Simulation summary

scandium indium sulfide (ScInS2) (space group R-3m) by hybrid DFT (HSE06) -> volume per atom 22.8 Å³ per atom
zirconium aluminum oxide (Zr6AlO) (space group R-3) by SevenNet-0 (machine-learned potential) -> volume per atom 20.1 Å³ per atom
Sc5BiSe4 (space group Immm) by DFT (r2SCAN) -> volume per atom 21.7 Å³ per atom
nickel silicide (Ni4Si) (space group I4/m) by DFT-PBEsol -> volume per atom 10.4 Å³ per atom
WMoS3Se (space group C2/m) by r2SCAN+D3(BJ) -> volume per atom 18.6 Å³ per atom
Ti2Ni intermetallic (space group I4/mmm) by DFT-PBEsol -> volume per atom 14.1 Å³ per atom [expt.: Ti2Ni (Fd-3m): volume 15.11 Å³/atom (diffraction)]
yttrium germanide (Y3Ge4) (space group Cmcm) by SG4 -> volume per atom 21.4 Å³ per atom
C2N2H5Cl (space group Cmc21) by r2SCAN+D3(BJ) -> volume per atom 10.6 Å³ per atom
LiYPo2 (space group R-3m) by hybrid DFT (HSE06) -> volume per atom 30.7 Å³ per atom
strontium yttrium gold sulfide (SrYAuS3) (space group P21/m) by DFT (r2SCAN) -> volume per atom 23.6 Å³ per atom
tantalum niobium carbide (Ta4Nb2C5) (space group C2/m) by DFT-PBEsol -> volume per atom 11.8 Å³ per atom
In2AlPAs2 (space group Pm) by DFT-PBEsol -> volume per atom 25.3 Å³ per atom
uranium tungsten nitride (UWN4) (space group P4/mmm) by DFT (r2SCAN) -> volume per atom 10.9 Å³ per atom
InAg intermetallic (space group Pmma) by PET-OMat-S (machine-learned potential) -> volume per atom 21.2 Å³ per atom
AcLa2O4I (space group P4/mmm) by DFT-PBEsol -> volume per atom 20.9 Å³ per atom
Cu2CoGeO5 (space group C2/m) by DFT (r2SCAN) -> volume per atom 11.7 Å³ per atom
copper lead telluride (Cu2PbTe3) (space group Cm) by PET-MAD-S 1.6 (machine-learned potential) -> volume per atom 30.0 Å³ per atom
Ta3MoW2Al2 intermetallic (space group I4mm) by OFR2 -> volume per atom 16.3 Å³ per atom
tantalum niobium germanide (Ta4NbGe) (space group Amm2) by DFT-PBEsol -> volume per atom 17.1 Å³ per atom
Zr6Ga2P (space group P-62m) by DFT (r2SCAN) -> volume per atom 20.0 Å³ per atom
CoNi3Cu10 intermetallic (space group C2) by DFT (r2SCAN) -> volume per atom 11.2 Å³ per atom
Pd3Au2Al intermetallic (space group Cmmm) by PET-OMat-S (machine-learned potential) -> volume per atom 15.9 Å³ per atom
Ti2RuPtBi2 intermetallic (space group I-42d) by MACE-MPA-0 (machine-learned potential) -> volume per atom 21.0 Å³ per atom
zinc cadmium vanadium oxide (ZnCdV2O7) (space group C2) by DFT (LDA) -> volume per atom 12.5 Å³ per atom